Calculated properties

SevenNet-l3i5 (machine-learned potential) run on Si3C5 (P-43m), -2.25% biaxial strain in the (001) plane finished: lowest zone-center optical phonon frequency (negative if imaginary) = 363.2 cm-1
SevenNet-l3i5 (machine-learned potential) run on Co3 Fe5 (#229), -0.8% biaxial strain in the (001) plane finished: E_strained − E_unstrained = 0.068 meV atom⁻¹, mean biaxial stress (tension positive) = -0.056 GPa
PBE run on AgCu2Sn (Fm-3m) finished: lowest zone-center optical phonon frequency (negative if imaginary) = 108.0 cm-1
r²SCAN+D3(BJ)-ATM run on low quartz (silica), +3% biaxial strain in the (0001) plane finished: computed smallest direct gap = 6.819 eV; vs measured: unstrained SiO2 (P42/mnm): optical gap = 8.75 eV (single crystal, 290 K, optical absorption threshold)
revPBE run on CoFe (Cmmm), -2% biaxial strain in the (001) plane finished: computed energy band gap = 0.0 eV; vs measured: unstrained CoFe (phase not stated): band gap = 0 eV (metallic, no gap)
MACE-MPA-0 (machine-learned potential) run on Br5 I1 Pb1 Sn1 Tl2 (#47) finished: lowest zone-center optical phonon frequency (negative if imaginary) = -51.48 cm-1
MACE-MPA-0+D3(BJ) (machine-learned potential) run on Cd1 Mg1 Se3 Zn1 (#156) finished: lowest zone-center optical phonon frequency (negative if imaginary) = 30.41 cm-1
HSE06 run on Al3 In1 O8 Zn2 (#166) finished: computed energy band gap = 4.6 eV
rev-vdW-DF2 run on Al2 As1 B2 N3 (#25) finished: lowest zone-center optical phonon frequency (negative if imaginary) = -271.6 cm-1
PBEsol run on KFeSSe (Cc), +3.6% biaxial strain in the (001) plane, other dimensions held (remark: not the ground state) finished: computed energy band gap = 0.0 eV
r2SCAN run on C2 K2 Mn1 O6 (#43) finished: largest single-site spin moment (m_max) = 4.540 Bohr magnetons
PBEsol run on Au1 Sn2 (#139), -3.6% biaxial strain in the (001) plane finished: atomic volume = 22 Å³ per atom; vs measured: unstrained Au1 Sn2 (Pbca): volume = 23.72 Å³/atom (diffraction)